P4SeS (P-1) / DFT (LDA) (remark: doubtful: it includes the strain energy of another functional's geometry) / enthalpy of formation 0.00 eV/atom
ordered ScSe₀.₅S₀.₅ (R-3m) / DFT-PBEsol / min. optical phonon freq. at Γ (imag. as negative) 171.4 cm-1 / ρ_ab (phonon-limited, 300 K) 28.55 μΩ·cm / phonon-limited resistivity along the c axis at 300 K 69.73 μΩ·cm / electron-phonon coupling strength λ 0.432 / average distance an electron travels between collisions at 300 K 4.685 nm
AgHTe (P21/m) / DFT-PBEsol / calculated density 6.752 g cm⁻³ / mean NN distance 1.832 Å / lattice constant a 4.893 Å / b 4.785 Å / unit-cell edge length c 4.980 Å / cell angle beta (conventional cell) 94.01 degrees
Ta₂Nb₂GeSi (P4mm) / MACE-MPA-0 (machine-learned potential) / min. optical phonon freq. at Γ (imag. as negative) 87.40 cm-1
WYN₃ (Ama2) / DD-RSH-CAM / theoretical E_gap 2.84 eV
Cd5S4Te (R3m) / DFT (LDA) / enthalpy of formation -0.59 eV/atom
B₂NP (P3m1) / DFT-PBEsol (remark: without LO-TO splitting) / highest-frequency Γ mode without LO–TO splitting 977 cm-1
ordered Si₀.₇₅Ge₀.₂₅N (Pm) / DFT (LDA) / hole effective mass (harmonic mean over directions) 0.413 m_0
Cu₃V (P4/mmm) / DFT-PBEsol / DOS near E_F (about ±0.4 eV) 0.690 states/eV per atom
WCuIrRh (I-4m2) / PET-OMat-S (machine-learned potential) / mean atomic volume 14.1 Å³ per atom
GaCrIr₂O₈ (Immm) / DFT-PBEsol / enthalpy of formation -1.34 eV/atom
PdPt2TeS4Se (P1) / rVV10 / mean atomic volume 20.5 Å³ per atom
Al₂GaN₂Sb (P2₁) / DFT (LDA) / theoretical E_gap 0.58 eV
RuTiHfN₃ (I4mm) / DFT-r2SCAN / enthalpy of formation -1.17 eV/atom
fluorite-type Sn₂Pt (Fm-3m), -1% biaxial strain in the (111) plane / DFT-HSE06 / theoretical E_gap 0.00 eV
Nb₂BiKO₆ (P4mm) / DFT-r2SCAN / DOS near E_F (about ±0.2 eV) 0.363 states/eV per atom
Ag₄Rb₃KSe₄ (I4mm), +1.8% shear strain between [001] and [110] / DFT-HSE06 / min. optical phonon freq. at Γ (imag. as negative) 36.43 cm-1
Ba₂NF (R-3m) / DFT-PBEsol (remark: without LO-TO splitting) / highest-frequency Γ mode without LO–TO splitting 387 cm-1
NbVZrN₃ (P3m1) / DFT-PBEsol / DOS near E_F (about ±0.2 eV) 0.583 states/eV per atom / VRH shear modulus G 147.2 GPa / Young's modulus (Voigt–Reuss–Hill average) 380.6 GPa / C11 480.4 GPa / C12 190.2 GPa / C13 242.1 GPa
C49 zirconium disilicide, -2% biaxial strain in the (001) plane / DFT-r2SCAN / mean atomic volume 16.3 Å³ per atom; vs expt.: unstrained ZrSi2 (Cmcm): volume = 16.79 Å³/atom (diffraction)
AlInLi₂SeS₃ (P1) / vdW-DF2 / theoretical E_gap 2.17 eV
titanium ditelluride (Pbcn) / DFT-r2SCAN / DOS near E_F (about ±0.4 eV) 0.572 states/eV per atom / highest zone-center phonon frequency of the computed cell 276.7 cm-1
AgLaSi (I4₁md), -1.2% biaxial strain in the (001) plane / DFT-HSE06 (remark: without LO-TO splitting) / highest-frequency Γ mode without LO–TO splitting 297 cm-1
beta-WB (Cmcm), -1.2% uniaxial strain along [010] / DFT-r2SCAN / DOS near E_F (about ±0.2 eV) 0.363 states/eV per atom / average band velocity magnitude at E_F 7.130 10⁵ m/s / elastic strain energy 1.946 meV/atom / tension-positive uniaxial stress -5.230 GPa